## Li4AgF5 (C2/m)
DFT (PBE) results
V/N: 10.5 Å^3/atom

## Ge2NiPt3Si2 (No. 6), +1.6% biaxial strain in the (010) plane
DFT (PBE) results
V/N: 15.6 Å^3/atom

## heazlewoodite (Ni3S2), +1.5% biaxial strain in the (0001) plane
DFT (PBE) results
V/N: 13.8 Å^3/atom
expt.: unstrained Ni3S2 (R32): volume = 13.50 Å³/atom (diffraction)

## In2SeTe (No. 123), at 3 GPa
r2SCAN meta-GGA results
V/N: 24.7 Å^3/atom

## O4TiZr (No. 31)
rigid-ion Morse (force field) results
V/N: 19.3 Å^3/atom

## w-BN, +0.5% biaxial strain in the (10-10) plane
DFT (PBEsol) results
V/N: 5.9 Å^3/atom
expt.: unstrained BN (F-43m): volume = 5.91 Å³/atom (diffraction)

## Co3S4 (No. 227)
DFT (PBEsol) results
V/N: 13.7 Å^3/atom
expt.: volume = 14.84 Å³/atom (diffraction)

## AlInSb2 (No. 25)
RPBE results
V/N: 27.2 Å^3/atom

## B2 MgAg (Pm-3m)
BLYP results
V/N: 19.0 Å^3/atom
expt.: volume = 18.00 Å³/atom (diffraction)

## Li2NbO6Ta (No. 5)
DFT (PBEsol) results
V/N: 11.9 Å^3/atom

## Al2O6SnSr (No. 155)
DFT (PBEsol) results
V/N: 10.3 Å^3/atom

## SSe2TeW2 (No. 156)
vdW-DF-C09 results
V/N: 20.8 Å^3/atom

## InGaPSb (P3m1), +2% biaxial strain in the (0001) plane
DFT (PBEsol) results
V/N: 27.8 Å^3/atom

## SnSiC2 (P3m1)
MACE-MPA-0 (machine-learned potential) results
V/N: 13.6 Å^3/atom

## Ni2PbV (No. 225)
DFT (PBE) results
V/N: 14.7 Å^3/atom

## A-type O3Y2 (No. 164), at 10 GPa
SevenNet-0 (machine-learned potential) results
V/N: 13.0 Å^3/atom
expt.: O3Y2 (Ia-3) at ambient pressure: volume = 14.81 Å³/atom (diffraction)